Computed values

Cd3Mg2SeTe4 (I-4m2); hybrid DFT (HSE06); theoretical band gap Eg 1.91 eV
zinc-blende magnesium selenide; PBE0; theoretical band gap Eg 4.29 eV; vs measured: band gap = 4.0 eV (zincblende)
ZnCd2C3N6 (C2/m); hybrid DFT (HSE06); theoretical band gap Eg 3.54 eV
NaAlSi (P6_3/mmc); PBEsol+SOC; theoretical band gap Eg 0.43 eV; vs measured: NaAlSi (P4/nmm): band gap = 0 eV (a metal, no gap)
Ta2W4Mo (R-3m), +1.6% uniaxial strain along [0001]; rVV10; theoretical band gap Eg 0.00 eV
GaAl3N4 (P3m1), +2.4% uniaxial strain along [0001]; DD-r2SCANH; theoretical band gap Eg 5.18 eV; vs measured: Al0.75Ga0.25N (alloy, wurtzite, P63mc): band gap = 5.25 eV (film, 300 K, deep-UV photoluminescence)
HfZrMn4 (F-43m), +0.5% uniaxial strain along [110]; hybrid DFT (HSE06); theoretical band gap Eg 0.00 eV
hexagonal cesium magnesium chloride (P6_3/mmc); DFT (PBEsol); theoretical band gap Eg 5.22 eV; vs measured: band gap = 8.5 eV
ZnIn2SnN4 (I-4); r2SCANh; theoretical band gap Eg 0.72 eV
D022 VNi3, -0.75% biaxial strain in the (001) plane; r2SCAN+rVV10; theoretical band gap Eg 0.00 eV
Mg3CdZn4Te8 (P3m1); optB86b-vdW; theoretical band gap Eg 0.94 eV
Ta3As (Pm-3n); DFT (PBEsol); theoretical band gap Eg 0.00 eV